PdC8O2N2H10I2 (P-1): theory against experiment

Volume. Calculations give 12.71 Å³/atom with r²SCAN+rVV10. In the lab it is 13.64 Å³/atom (293 K, diffraction).